Compound	Symmetry	Case	Theory	Remark	Result	measured
FeNi2	I4/mmm	+2.4% biaxial strain in the (001) plane	GGA-PBE	-	N(E) within ~0.2 eV of EF 0.759 states/eV per atom; mean Fermi velocity ⟨vF⟩ 3.805 10⁵ m/s; degree of spin polarisation around EF -56.20 %; largest atomic spin magnetic moment 2.608 μB	-
CoNi2Cu	P-6m2	-	GGA-PBE	-	N(E) within ~0.2 eV of EF 1.204 states/eV per atom; mean Fermi velocity ⟨vF⟩ 2.810 10⁵ m/s; degree of spin polarisation around EF -70.75 %; largest atomic spin magnetic moment 1.722 μB; Drude plasma energy ħω_p averaged over directions 6.149 eV; in-plane Drude plasma frequency 6.250 eV	-
Ni3In3Sn2	Pm, #6	fixed Ni3Ag3Sn2 cell	r²SCAN	-	N(E) within ~0.2 eV of EF 0.428 states/eV per atom	-
Li2PbPBi	P4mm, #99	-	GGA-PBE	-	N(E) within ~0.2 eV of EF 0.401 states/eV per atom	-
B2 TiAu	Pm-3m	-	RPBE	-	N(E) within ~0.2 eV of EF 1.093 states/eV per atom; degree of spin polarisation around EF 27.33 %; largest atomic spin magnetic moment 0.648 μB	TiAu (orthorhombic Pmma): ordered moment 0.15 μB (for Ti, neutron diffraction)
zinc-blende WN	-	-	GGA-PBEsol	-	N(E) within ~0.2 eV of EF 0.902 states/eV per atom; mean Fermi velocity ⟨vF⟩ 4.898 10⁵ m/s; energy relative to the WC-type phase 360.8 meV/atom	-
Ag4Bi	Ccce, #68	at 0.5 GPa	GGA-PBE	-	N(E) within ~0.2 eV of EF 0.323 states/eV per atom	-
Re2SSe3	P3m1	on the lattice of W2SSe3	rVV10	-	N(E) within ~0.2 eV of EF 0.815 states/eV per atom	-
TaWMoRu	F-43m, #216	-	AM05	-	N(E) within ~0.2 eV of EF 0.751 states/eV per atom; mean Fermi velocity ⟨vF⟩ 4.036 10⁵ m/s	-
MoReSe4	P-6m2, #187	-	optB88-vdW	-	N(E) within ~0.2 eV of EF 0.676 states/eV per atom	-
TiWN2	P-6m2, #187	ε_biax = -1% in the (0001) plane	rev-vdW-DF2	doubtful: the average over energy may be far from the value at the Fermi level itself, and can even change the other way	N(E) within ~0.2 eV of EF 0.432 states/eV per atom	-
Fe2Co2Pd	I4mm, #107	-	LDA	-	N(E) within ~0.2 eV of EF 0.811 states/eV per atom; degree of spin polarisation around EF -32.79 %; largest atomic spin magnetic moment 2.647 μB	-